Calculated properties

Formula	Symmetry	System	Functional	Remark	Result	observed
GeSSeSn (100)	Pmmn	8.0 Å film	DFT-HSE06	-	calculated smallest direct gap 1.319 eV	-
As2CsInMg	C2/m	-	DFT-HSE06	-	calculated smallest direct gap 1.361 eV	-
AuCs2CuSe2 (010)	C2/m	8.1 Å film	DFT-r2SCAN	-	calculated smallest direct gap 0.395 eV	-
BrClZr	P21/m	free-standing 2D crystal, 2 layers	HSE06+D3	-	calculated smallest direct gap 1.034 eV; hole mass (harmonic mean over directions) 0.892 m_e	-
SSeW	Pnma	free-standing 2D crystal, 1 layer	HISS	-	calculated smallest direct gap 2.252 eV; hole mass (harmonic mean over directions) 0.352 m_e	SSeW (alloy, P63/mmc): optical gap = 1.77 eV (1 layer, micro-photoluminescence peak)
Cu2HfSSe2 (001)	C2/m	13.3 Å film	HISS	-	calculated smallest direct gap 1.758 eV	-
CsCuNa2S2 (100)	I4/mmm	9.9 Å film	HSE12	-	calculated smallest direct gap 2.860 eV	-
AsBe2PSr (100)	I4mm	7.4 Å film	GLLB-SC	doubtful: the cells may differ in a second way, such as a distortion that only some of them made, so their differences needn't come from the stated change	calculated smallest direct gap 1.893 eV	-
Cd3S3Te2Zn2 (010)	Cm	6.3 Å film	HISS	-	calculated smallest direct gap 3.043 eV	-
P2S3	Pmn21	free-standing 2D crystal, 2 layers	OFR2	-	calculated smallest direct gap 2.641 eV	-
CdMgSe2	R-3m	-	HSEsol	-	calculated smallest direct gap 1.608 eV	-
wurtsalt N2ZnZr (11-20)	P3m1	9.8 Å film	DFT-HSE06	-	calculated smallest direct gap 3.300 eV	-
PbSe2Sn (100)	P4/nmm	6.5 Å film	HISS	-	calculated smallest direct gap 1.115 eV	-
Pb4SSe4Sn (010)	C2/m	4.3 Å film	DFT-HSE06	-	calculated smallest direct gap 2.042 eV	-
KLiO (001)	Cmce	6.4 Å film	DFT-HSE06	-	calculated smallest direct gap 2.980 eV	-
Ca3HfN6Zr2 (100)	C2/m	14.1 Å film	HSEsol	-	calculated smallest direct gap 1.466 eV	-
Cd3Se2Te3Zn2 (100)	Imm2	4.3 Å film	HSE12s	-	calculated smallest direct gap 2.519 eV	-
Pb3S2Se	Immm	-	HSEsol+SOC	-	calculated smallest direct gap 0.230 eV	-
ZnSnAsSb	Cc	(010) surface, 8.6 Å film	DFT-HSE06	-	calculated smallest direct gap 1.299 eV	-
CaO3Sr2 (10-10)	P-3m1	12.3 Å film	optB86b-vdW	-	calculated smallest direct gap 1.204 eV	-
AsInSeZn (11-20)	R3m	8.3 Å film	HISS	-	calculated smallest direct gap 2.334 eV	-
As2Li3Y	-	film, in (10-10) orientation,, about 11 Å thick (on the ordered crystal's own axes), with Na for the outermost Li	DFT-HSE06	-	calculated smallest direct gap 0.630 eV	-
ScIn4N5	-	(100) film, about 7 Å thick ({310} on the underlying cubic axes), with Y for the outermost In	v2-sregTM	-	calculated smallest direct gap 0.519 eV	-
Mo2STe3	Pmn21	-	mTASK	-	calculated smallest direct gap 1.147 eV	-
AgO2Rb (100)	Cmcm	9.3 Å film	HISS	-	calculated smallest direct gap 3.570 eV	-
S3Sc2	P-3m1	free-standing 2D crystal, 1 layer	GLLB-SC	-	calculated smallest direct gap 4.191 eV	bulk S3Sc2 (Fddd): band gap = 2.53 eV (powder, diffuse reflection spectroscopy)
PtSe2	R-3m	-	r2SCAN+D3(BJ)	-	calculated smallest direct gap 0.921 eV	-
BaCaPb (001)	P4/nmm	8.4 Å film	evGW0@r2SCAN	-	calculated smallest direct gap 0.904 eV	-
Sr4CaS5	I4/mmm	(100) surface, 4.2 Å film	mBEEF	-	calculated smallest direct gap 3.163 eV	-
K2W2O7	P21/c	(010) surface, 20.6 Å film	BEEF-vdW	-	calculated smallest direct gap 3.161 eV	-
LuNbO4 (001)	C2/m	13.5 Å film	r2SCAN+D3(BJ)-ATM+SOC	-	calculated smallest direct gap 4.013 eV	-
ZrGeO4	I41/a	(101) surface, 4.4 Å film	DFT-PBEsol	-	calculated smallest direct gap 3.413 eV	-